HSE run on GaAl2BAs4 [P3m1], on the lattice of GaAl2BP4 finished: calculated band gap = 1.02 eV
HSE run on ordered AgIn0.5Ga0.5Se0.5Te1.5 [P1], under 2 GPa pressure finished: calculated band gap = 1.20 eV
rMS-RPBEl run on MgNiIn [I4mm] finished: calculated band gap = 0.00 eV
r²SCAN run on GaBAs2 [P3m1], +2.4% biaxial strain in the (0001) plane, other dimensions held finished: calculated band gap = 0.21 eV
LMBJ run on ordered Sn0.5Ge0.5Se2 [C2], under uniaxial strain of -1% in the [100] direction finished: calculated band gap = 2.30 eV
DD-RSH-CAM run on 2H delafossite CuAlO2 finished: calculated band gap = 4.27 eV
r²SCAN run on Hf3Au6Zn2Ga [Immm] finished: calculated band gap = 0.00 eV
DD-r2SCANH run on Ag2InBS4 [I-4] finished: calculated band gap = 2.41 eV
HSE run on SiC [Imm2], under biaxial strain of -0.8% in the (100) plane finished: calculated band gap = 1.45 eV; vs measured: unstrained SiC (4H, P63mc): band gap = 3.26 eV (below 5 K)
rVV10 run on Mg2InGa [P4/mmm] finished: calculated band gap = 0.00 eV
WC run on ordered In0.75Al0.25P0.5Sb0.5 [P3m1], at the lattice parameters of Ga3AlP2Sb2 finished: calculated band gap = 0.00 eV
mTASK run on delafossite ScCuO2 [R-3m] finished: calculated band gap = 3.19 eV; vs measured: optical gap = 3.88 eV (3-layer polytype, powder, UV-vis absorption spectra)